Simulation summary

r2SCAN run on D03 Fe₃Si finished: highest magnetic moment on any atom = 2.65 μB, μ_0M = 1.72 T, unsigned degree of spin polarisation at E_F = 39 %, ferromagnetic stabilization energy relative to the lowest competing magnetic order = 78 meV per magnetic atom [lab value: ordered moment = 2.4 μB (for Fe), saturation magnetisation = 1.24 T]
HSE06 run on cadmium beryllium telluride CdBe₄Te₅ (space group I-4m2) finished: theoretical band gap = 2.50 eV
r2SCAN run on Zr5Si4 (space group P41212), (112) surface finished: specific surface energy = 2.14 J/m^2
RPBE run on antiperovskite Mn₃ZnN(100) slab (space group Pm-3m) finished: RPBE adsorption energy of N = -0.51 eV
r2SCAN run on Hf4NiGe4 (space group C2/m) finished: density = 11.44 g/cm3, energy relative to competing phases = 43 meV/atom, cohesive energy of the solid = 5.75 eV/atom, density of states at the Fermi energy = 0.48 per eV per atom
r2SCAN run on C11b Hf₂Cu (remark: −2.64 eV on another face) finished: OH adsorption energy using the regularized-restored SCAN (r²SCAN) functional = -1.69 eV
PET-MAD run on bismuth tin sulfide Bi₃SnS₆ (space group Cmc2₁), (131) surface finished: adsorption energy of intact H₂ from a machine-learned potential, with geometries optimized by the same potential = -0.07 eV
r2SCAN run on cesium silver tantalum sulfide Cs₂AgTaS₄ (space group Fddd) finished: shear modulus G = 8 GPa, modulus of elasticity = 19 GPa
r2SCAN run on hafnium niobium boride HfNb₂B₄ (space group Immm), (114) surface finished: WF = 3.73 eV
r2SCAN run on sodium bismuth chloride NaBiCl₄ (space group P2/c) finished: B_0 = 21 GPa
r2SCAN run on Hf(CN₂)₂ (space group Pbcn) finished: vertical energy gap from the conduction band edge to the next band up = 0.45 eV, closest approach in energy of the top valence band to the next lower band around the VBM = 0.05 eV, minimum eigenvalue of the hole effective-mass tensor = 0.67 m0, hole effective mass in the heaviest direction = 6.85 m0, energy separation between the VBM and the opposite-spin valence band edge = 0.00 eV, vertical energy spacing from the valence band edge to the next band below = 0.30 eV
r2SCAN run on Ruddlesden-Popper BaLa₂Fe₂O₇ finished: theoretical band gap = 1.79 eV
r²SCAN+rVV10 run on Sr₁₆Zn₁₆BBi₃₂ (space group P4/mmm), NSP calculation finished: ΔE_f = -0.48 eV/atom
RPA, on RPBE's structures run on calcium nickel silicide CaNi₂Si (space group P6₃/mmc), (0001) surface finished: E_ads^RPA(CO) = -1.12 eV
r2SCAN run on scandium platinum telluride Sc₄PtTe (space group Pnma) finished: lowest antisite pair formation energy = 1.72 eV
r²SCAN+U run on strontium manganese fluoride SrMn₂F₆ (space group P-31m), (10-11) surface finished: specific surface energy = 0.49 J/m^2